Computed values

LDA gives AlCuS₂ (P6₃/mmc) a volume of 18 Å³/atom. Experimentally, AlCuS2 (I-42d) has a volume of 18.57 Å³/atom (diffraction).

rigid-ion Morse (force field) predicts that ZnMgO2 (Pmmn) has a volume of 9 Å³/atom.

LDA predicts that Al3GaPAsSb2 (Amm2) has a volume of 25 Å³/atom.

r2SCAN-L gives AlGaN₂ (R-3m) a volume of 9 Å³/atom.